DFT results

- SnPb4S2Te3 (I4mm, No. 107), +1.6% (001) biaxial strain, out-of-plane dimension fixed: rSCAN calculated band gap 0.34 eV
- Cd2GaBiO6 (R3, No. 146), constrained to the Mg2GaBiO6 lattice: PBEsol shear modulus (Hill average) 67.74 GPa, Young's modulus (Hill average) 186.2 GPa, elastic constant C11 393.3 GPa, elastic constant C12 262.2 GPa, elastic constant C13 188.0 GPa
- La4GeP2Se (P2/m, No. 10): vdW-DF-C09 density of states within about 0.4 eV of the Fermi level 0.331 states/eV per atom
- Ta2VFe3 (R-3m, No. 166): r2SCAN (remark: doubtful) volume 13.8 Å³/atom
- selenium (Se) (R-3, No. 148), at 1.5 GPa: r2SCAN+rVV10 (remark: doubtful) hole mass (harmonic mean over directions) 1.784 m_e; vs observed: Se (trigonal, P3121) at ambient pressure: hole mass = 1.4 m_e (density-of-states)
- Zr2TaGe6 (C222, No. 21): r2SCAN volume 17.3 Å³/atom
- HfTiO4 (Cmmm): HSE06 calculated band gap 3.77 eV; vs observed: HfTiO4 (orthorhombic, Pbcn): optical gap = 3.42 eV (film, annealed, indirect allowed transition, XPS Hf:Ti 0.38:0.62, optical absorption)
- GdAg2In (P4/mmm, No. 123), P4/mmm ordering, 67% unlike pairs: PBEsol calculated band gap 0.00 eV
- Ti3S5Te (P31m, No. 157): vdW-DF-cx calculated band gap 0.00 eV
- mercury(II) oxide (HgO) (P3221, No. 154): rev-vdW-DF2 (remark: doubtful: the k-points may have missed a band edge, or a crossing of bands) mean electron effective mass 1.79 m_e
- tetragonal CaTiO3 (I4/mcm), +0.75% uniaxial strain along [110]: HSE06 volume 11.2 Å³/atom; vs observed: unstrained CaTiO3 (I4/mcm): volume = 11.76 Å³/atom (298 K, diffraction)
- C5H5Cl3Zr (P21/m, No. 11), at 1.5 GPa: r2SCANh calculated band gap 4.37 eV
- In2Al2AsSb3 (Fmm2, No. 42): PET-OMat-S (machine-learned potential) lowest optical phonon at the zone centre (negative if imaginary) 52.67 cm⁻¹
- ZrTi3SSe7 (Cm, No. 8): r2SCAN+rVV10 volume 22.7 Å³/atom
- In4SbSe3 (I4/mmm, No. 139), ε_biax = -1% in the (001) plane: LDA density of states within about 0.2 eV of the Fermi level 0.373 states/eV per atom
- Mo2GaC (R-3m, No. 166): PBEsol density of states within about 0.2 eV of the Fermi level 0.978 states/eV per atom, mean Fermi velocity 3.584 10⁵ m/s
- U2BiN2 (I4/mmm, No. 139), ε_biax = +0.8% in the (001) plane: WC density of states within about 0.2 eV of the Fermi level 1.642 states/eV per atom, spin polarisation near the Fermi level 96.99 %, largest spin moment on one atom 1.371 μB
- 2H-tantalum ditelluride: r2SCAN+rVV10 density of states within about 0.2 eV of the Fermi level 0.891 states/eV per atom
- RhNi2Cu2Al5 (P4mm), -1% biaxial strain in the (001) plane: r2SCAN+SOC (remark: doubtful) energy relative to the unstrained cell 1.389 meV/atom
- rock-salt LuBi (Fm-3m): r2SCAN formation energy -0.93 eV/atom
- Nb3VAs4Te4 (C2, No. 5), at 2 GPa: r2SCAN density of states within about 0.4 eV of the Fermi level 0.464 states/eV per atom, spin polarisation near the Fermi level 27.95 %, largest spin moment on one atom 1.987 μB
- CaLaSeS (P4mm, No. 99): r2SCAN calculated band gap 0.00 eV
- Y2SSe2 (C2/m): r2SCAN calculated band gap 1.77 eV
- Bi2OS2 (P4/nmm, No. 129): r2SCAN+D3(BJ) volume 21.7 Å³/atom